Calculations on CoPtNi6Si8 (space group Pm) (at 2.5 GPa) with PBEsol yield an average volume per atom of 12.0 Å3/atom.
With PBEsol, we obtain for AuInPd (space group P63/mmc) (fixed AuCoIn cell) an average nearest-neighbor distance of 2.626 Å and an average distance from the Pd site to its 11 nearest neighbors of 2.787 Å.
With PBE, we obtain for Al2BGaN4 (space group I-42m) an average volume per atom of 9.5 Å3/atom.
Calculations on Ti (space group Fm-3m) with RPBE yield an elastic tensor component C44 of 59.76 GPa, a Poisson's ratio (Hill) of 0.339, a longitudinal acoustic velocity (polycrystalline average) of 5.865 km/s, an isotropic aggregate V_S of 2.892 km/s and a θ_D^el of 370.2 K. Measurements on Ti (P63/mmc) find a Poisson's ratio of 0.32 (polycrystal, 295 K), a longitudinal speed of sound of 6100 m/s, or 6.1 km/s (298 K), a transverse speed of sound of 3125 m/s, or 3.125 km/s (298 K) and a Debye temperature of 420 K (compiled low-temperature limit).
Calculations on Mo2SSe2Te (space group P3m1) (under uniaxial strain of -1.5% in the [0001] direction) with LDA yield a computed direct band gap of 0.835 eV.
With PET-OMAD-S (machine-learned potential), we obtain for Hf3N4Nb (space group R-3m) (biaxial ε_∥ = -3%, (0001) plane) an energy difference ΔE with respect to the unstrained lattice of 24.62 meV/atom and an average in-plane normal stress (+ tensile, − compressive) of -11.58 GPa.
Calculations on orthorhombic silver aluminum oxide (biaxial ε_∥ = -1.2%, (010) plane) with PBEsol yield a lattice constant a of 5.287 Å, a b lattice parameter of 6.989 Å, a lattice parameter c of 5.382 Å, a calculated density of 5.574 g/cm^3, an average nearest-neighbor distance of 1.896 Å and a minimum distance from Ag to its nearest neighbors of 2.298 Å. When AgAlO2 (Pna21) is measured, a = 5.431, b = 6.98, c = 5.375 Å (diffraction, on the paper's own axes).
Calculations on IrMoRu5W (space group Amm2) (under +3.6% shear between [100] and [001]) with r²SCAN yield an average nearest-neighbor distance of 2.641 Å, a minimum distance from W to its nearest neighbors of 2.653 Å and a distance from W to its farthest first-shell neighbor of 2.765 Å.